Computed values

Q: What does r2SCAN+SOC give for COTe (R3m) (+2% strain along [11-20], no Poisson relaxation)?
A: The calculated smallest direct gap is 3.231 eV.

Task: estimate the GGA-PBEsol result for anticotunnite lithia.
Answer: calculated smallest direct gap 5.659 eV

Task: estimate the GGA-PBEsol result for C6H3I2NSe3 (P-1).
Answer: calculated smallest direct gap 0.492 eV

Task: estimate the DFT-LDA result for In2GaAlN4 (Amm2).
Answer: calculated smallest direct gap 0.750 eV

Q: What does LMBJ give for Mg2ZnHgSSe3 (Pm)?
A: The calculated smallest direct gap is 1.925 eV.

Task: estimate the HSE result for Hf3ZrO8 (Amm2) (+1% biaxial strain in the (001) plane).
Answer: calculated smallest direct gap 6.027 eV

Task: estimate the optB88-vdW result for anatase (titania) (sheared by +3.38% between the [001] and [100] axes).
Answer: calculated smallest direct gap 2.354 eV
Experimentally, unstrained TiO2 (anatase, I41/amd) has a smallest direct gap of 3.5 eV.

Q: What does GGA-PBEsol give for RbTiPO5 (Pna2_1)?
A: The calculated smallest direct gap is 3.189 eV.
In the lab, it shows an optical gap of 3.44 eV (along a, polarized transmission).

Q: What does r2SCAN0 give for TiSeS4 (P2/m) ((100) biaxial strain, ε = -1.2%)?
A: The calculated smallest direct gap is 1.727 eV and the median energy of the optical transitions is 3.894 eV.

Q: What does HSE give for Ag2SbInTe4 (C2) (constrained to the Ag2SbGaTe4 lattice)?
A: The calculated smallest direct gap is 1.370 eV and the hole mass (harmonic mean over directions) is 0.620 m_e.

Task: estimate the r2SCAN+rVV10 result for As2Te3 (arsenic tritelluride) (R-3c) (constrained to the Sb2Te3 lattice).
Answer: calculated smallest direct gap 0.488 eV
As measured, unstrained As2Te3 (monoclinic, C2/m) has a band gap of 1.0 eV (0 K).

Q: What does HSE give for PbGe2Si5 (Pmm2) (at p = 6 GPa)?
A: The calculated smallest direct gap is 0.588 eV.